- Sc4MgH6 [I4/mmm]: r²SCAN average volume per atom 12 A^3/atom
- orthorhombic NiO3Pr: r²SCAN (remark: 4f moments left out) site magnetic moment (max.) 0.98 μ_B, saturation magnetization 0.21 T, magnitude of the spin polarization at the Fermi level 100 %, lowest energy among non-FM spin configurations, referenced to FM 14 meV per magnetic atom
- orthorhombic niobium molybdenum cobalt boride (NbMo2Co2B5) [Cmcm]: r²SCAN site magnetic moment (max.) 0.56 μ_B, saturation magnetization 0.00 T, magnitude of the spin polarization at the Fermi level 0.0 %, lowest energy among non-FM spin configurations, referenced to FM -1 meV per magnetic atom
- monoclinic B2F7Tl [C2]: r²SCAN0 calculated energy band gap 8.6 eV
- orthorhombic cerium chromium iron boride (CeCrFeB6) [Imm2], spin polarization neglected: r²SCAN average volume per atom 9 A^3/atom
- M-type lutetium orthotantalate [C2/c]: r²SCAN+rVV10 average volume per atom 12 A^3/atom [measured: LuTaO4 (P2/c): volume = 11.92 Å³/atom (diffraction)]
- LiSrAs [Pnma]: GGA-PBE D_calc 4.00 g/cm^3, signed distance to the hull of all other phases (positive above) -62 meV/atom, crystal binding energy relative to isolated atoms 3.10 eV atom⁻¹
- hexagonal GeLi8O6 [P6_3cm]: r²SCAN magnetic moment per atom 0.0 Bohr magnetons per atom